DFT results

intermetallic Ba6Sr2MgCa3 [Imm2, #44], under uniaxial strain of -0.75% in the [100] direction by r²SCAN => lattice constant a 6.590 angstrom, lattice parameter b 19.98 angstrom, c lattice constant 9.564 angstrom, volumetric mass density 3.016 g/cc, average nearest-neighbor distance 3.952 angstrom, minimum distance from Mg to its nearest neighbors 3.836 angstrom
rock-salt sodium bromide by r²SCAN => lattice constant a 5.932 angstrom, volumetric mass density 3.274 g/cc, average nearest-neighbor distance 2.966 angstrom, mean interatomic distance between bromine and its 6 nearest neighbouring atoms 2.966 angstrom; vs measured: a = 5.977 Å (cubic), density = 3.207 g/cm³ (single crystal)
GeSi2C3 [Cm, #8] by GGA-PBEsol => lattice constant a 10.44 angstrom, lattice parameter b 3.130 angstrom, c lattice constant 4.575 angstrom, volumetric mass density 4.056 g/cc, average nearest-neighbor distance 1.761 angstrom, cell angle beta (conventional cell) 115.4 deg
CsCl-type VRu, under uniaxial strain of +3% in the [111] direction by r²SCAN => lattice constant a 2.998 angstrom, volumetric mass density 9.382 g/cc, average nearest-neighbor distance 2.573 angstrom, minimum distance from Ru to its nearest neighbors 2.573 angstrom, longest Ru–X distance (X = first-shell neighbor) 2.664 angstrom, strain averaged over the two transverse directions -0.960 %; vs measured: unstrained VRu (Pm-3m): a = 2.99 Å (diffraction)